Calculated properties

According to r2SCAN, ZrWGe4 (space group P6422) has a computed VBM–CBM gap of 0.0 eV. According to PBEsol, Rb4SrZr8W52Bi8 (space group P4/mmm) has a calculated density of 12.70 g/cc, an E_compound − E_competing phases of 101 meV/atom and a D(EF) of 0.44 per eV per atom. At the r2SCAN level, lead uranate (PbUO4) (space group Cmmm) shows a volume of 17 Å3/atom. At the r²SCAN+rVV10 level, WMoSe4 (space group P-6m2) shows a calculated density of 7.98 g/cc, an E_compound − E_competing phases of 1 meV/atom and an energy of cohesion of 4.89 eV per atom. At the PBEsol level, Pt2Ti4N3 (space group P-3m1) shows a formation energy per atom of -1.5 eV per atom. According to r²SCAN with spin-orbit coupling, HfAl4C4 (space group P63mc) (temperature: 300, doping: 20) has a transport effective mass of electrons for n = 10²⁰ cm⁻³ at room temperature of 0.44 m0, an n-type PF_max (300 K, τ = 10 fs) of 26.2 μW/(cm K²), an n-type PF_max (best axis, 300 K, τ = 10 fs) of 39.3 μW/(cm K²), a transport effective mass of holes for p = 10²⁰ cm⁻³ at room temperature of 2.03 m0, a (S²σ)_max for hole doping (CRTA, τ = 10 fs, T = 300 K) of 10.8 μW/(cm K²) and a p-type PF_max (best axis, 300 K, τ = 10 fs) of 13.7 μW/(cm K²). According to r2SCAN, Ba5Sc2Ti2O11F2(001) surface (space group I4/mmm) has an ionization potential of 3.5 eV. At the HSE06 level, Mg3Hf5O13 (space group P-1) shows a computed lowest direct bandgap of 6.20 eV. At the HSE06, of the electrons alone, at long wavelengths level, Ca6HfO8 (space group Fm-3m) shows a RI of 1.792 and a birefringence Δn of 0.000. According to HSE06, NaNiVO4 (space group P4122) has a computed VBM–CBM gap of 4.1 eV. According to r²SCAN+rVV10, NaSc12Zr9S24 (space group P-62m) has a magnetic moment per atom of 0.0 μB per atom. When Lu3NbO7 (alloy, Fm-3m) is measured, the band gap is 3.8 eV (absorption edge in optical transmission). At the GW (G₀W₀@r²SCAN) level, Lu3NbO7 (space group C2221) (start: r²SCAN) shows a computed VBM–CBM gap of 4.8 eV. According to G₀W₀@r²SCAN, Cs3RbTlAl3S8 (space group Cc) (start: r²SCAN) has a minimum direct G0W0 band gap (r2SCAN starting point) of 3.47 eV and a minimum direct gap minus fundamental gap from G0W0 on top of r2SCAN of 0.04 eV. At the r2SCAN level, Ba6Ru3O14 (space group P3) shows a max. atomic moment of 1.55 Bohr magnetons, a volume magnetization μ0M of 0.00 T, a magnitude of the spin polarization at the Fermi level of 100 % and an energy of the lowest non-ferromagnetic order relative to the ferromagnetic state of -6 meV per magnetic atom. According to r²SCAN+U, Mg5MnO6(10-1) surface (space group C2/m) has an ionization potential of 3.8 eV. At the r2SCAN level, the (10-10) surface of La3Lu3MoSn2 (space group P-62m) shows a γ_surf of 1.0 J/m².